DFT results

When the (0001) surface of Li4LaP2 (R-3m) is calculated with DFT (r2SCAN), the specific surface energy is 0.57 J/m2.
We ran the RPA on the bulk modulus (on r2SCAN's orbitals) on MgInGaO4 (R3m) and found that its random phase approximation (RPA) bulk modulus B is 173.2 GPa.
We ran DFT (r2SCAN) on Sr2Cu3O5 (Cmmm) and found that its density ρ is 5.63 g/cm^3, its energy above the convex hull of competing phases is 7 meV/atom and its cohesive energy is 4.65 eV per atom.
We ran DFT (r2SCAN) on the (001) surface of ScMn2B2 (I4/mmm) and found that its specific surface energy is 3.08 J/m2.
When Ti4CN3 (C2/m) is calculated with derived from a Pourbaix diagram (r2SCAN, with tabulated energies of ions and oxides), the highest energy above the Pourbaix hull per N atom at pH 1 for potentials from −0.5 to 0 V is 3.449 eV.
When zinc-blende GaBi (F-43m) is calculated with r2SCAN+rVV10, the E(NaCl-type) − E(this structure) is 130 meV/atom.
We ran hybrid DFT (HSE06) on orthorhombic Cu4SnS4 and found that its computed electronic band gap is 0.58 eV. Experiment gives it a band gap of 0.92 eV (orthorhombic room-temperature phase, powder, 300 K, diffuse reflectance spectroscopy).
When BaSr2MgSi2O8 (P-3m1) is calculated with G0W0 from r2SCAN, before the exciton, the computed G0W0 band gap without excitonic effects is 7.85 eV.
When a (100)-oriented surface of Mg3N2 (Pn-3m) (alternate slab termination) is calculated with DFT (r2SCAN) (remark: may be polar), the specific surface energy is 1.59 J/m2.
When Nb7Ru6B8 (P6/m) is calculated with DFT (r2SCAN), the shear modulus G is 170 GPa and the E is 426 GPa.
When Mn3TeO6 (R-3) is calculated with PBEsol+DMFT at 600 K, the smaller of the magnetic-ion shares of the valence and conduction band edge states in DMFT, taken as 0 when no gap exists or a wide band sets it is 0.00 %.
When TaNbO4 (C2/m) is calculated with DFT (r2SCAN), the density ρ is 8.07 g/cm^3, the energy above the convex hull of competing phases is 13 meV/atom and the cohesive energy is 7.16 eV per atom.
When Ba3La4O9 (R3) is calculated with DFT (r2SCAN), the shear modulus G is 31 GPa and the E is 84 GPa.
When Cd2MnI6 (P-31m) is calculated with r2SCAN with spin-orbit coupling in second variation, the μ_orb of the most magnetic atom (r2SCAN) is 0.017 μB.
When Rh2Al5 (P6_3/mmc) is calculated with DFT (r2SCAN), the density ρ is 5.35 g/cm^3, the energy above the convex hull of competing phases is -35 meV/atom, the cohesive energy is 4.92 eV per atom and the DOS at EF is 0.08 per eV per atom.
We ran the RPA on formation and cohesion (on r2SCAN's orbitals) on Na6TeO6 (P21/c) and found that its compound formation energy from RPA total energies is -1.71 eV per atom and its RPA atomization energy per atom is 3.47 eV per atom.
We ran r2SCAN+U on CaBiVO5 (Pbca) and found that its shear modulus G is 38 GPa and its E is 98 GPa.
When a (11-1)-oriented surface of Si(PO4)(OH) (P2_1/c) is calculated with r2SCAN+rVV10, the ionization energy is 7.35 eV.
When BaSr2(PO4)2 (R-3m) is calculated with AFQMC on cohesion (with the RPA's size correction), the E_coh (AFQMC) is 5.80 eV per atom and the fraction of the cohesive energy due to electron correlation is 34.3 %.
We ran DFT (r2SCAN) on LiTeO2Br (P21/m) and found that its formation enthalpy is -1.34 eV per atom.
When NiPd4 (I4/mmm) is calculated with DFT (r2SCAN), the volume per atom is 14.2 Å3/atom.
We ran derived from G0W0 from HSE06 on BiGaS3 (P21/m) and found that its G0W0 correction to the HSE06 band gap is 0.49 eV.
We ran r2SCAN+rVV10 on Na2PtTe2 (Cmc2_1) and found that its net spin moment is 0.00 μB per atom.
We ran DFT (r2SCAN) on barite-type KClO4 and found that its shear modulus G is 10 GPa and its E is 25 GPa.